DFT results

stannous oxide (SnO) (Pbca, #61); r2SCAN+rVV10; calculated band gap 1.11 eV [measured: SnO (P4/nmm): band gap = 0.7 eV]
FeOF (Cm); HSE06; calculated band gap 3.56 eV
Cs2ZnFeO4 (I-4, #82); r2SCAN+rVV10; density 5.36 g cm⁻³; cohesive energy 4.09 eV atom⁻¹
anatase-type ZrO2 (I41/amd); HSE06; calculated band gap 5.55 eV [measured: ZrO2 (phase not stated): band gap = 5.8 eV]
MnCu2BeAs (P4/nmm, #129); r2SCAN+rVV10; volume per atom 12.5 Å³ per atom
KMn3O6 (P21/c); r2SCAN+U; volume per atom 14.0 Å³ per atom
Zr3Nb7C3 (P4/mmm, #123); r2SCAN; total magnetic moment per atom 0.00 μB per atom
CuTaSe2 (P63mc, #186); r2SCAN; E_form -0.60 eV atom⁻¹
BaCo2O4 (Cmc21, #36); r2SCAN+U; E_form -1.74 eV atom⁻¹
Pd4Al (I4/m, #87); PBE; total magnetic moment per atom 0.00 μB per atom
TlCd(NO2)3 (Cm); G0W0@r2SCAN (with r2SCAN's spin-orbit coupling added); calculated direct QP gap (G₀W₀+SOC) 5.19 eV; calculated Eg,dir − Eg (G0W0+SOC) 0.00 eV
KSc2InTe4 (P2/m); r2SCAN+rVV10; total magnetic moment per atom 0.00 μB per atom
Fe2VS4 (Cc); r2SCAN+rVV10; maximum atomic magnetic moment μ_max 3.43 μ_B; μ_0M_s 0.00 T; ferromagnetic stabilization energy relative to the lowest competing magnetic order -183 meV per magnetic atom
rock-salt RbCl (Fm-3m); r2SCAN+rVV10; density 2.86 g cm⁻³; cohesive energy 3.35 eV atom⁻¹ [measured: density = 2.818 g/cm³ (rock salt, 298 K, X-ray density), cohesive energy = 3.17 eV per atom (NaCl structure)]
TlFe(CO3)2 (R-3); r2SCANh; maximum atomic magnetic moment μ_max 4.05 μ_B; μ_0M_s 0.00 T; ferromagnetic stabilization energy relative to the lowest competing magnetic order -19 meV per magnetic atom
CoZnGe (F-43m, #216); r2SCAN; total magnetic moment per atom 0.00 μB per atom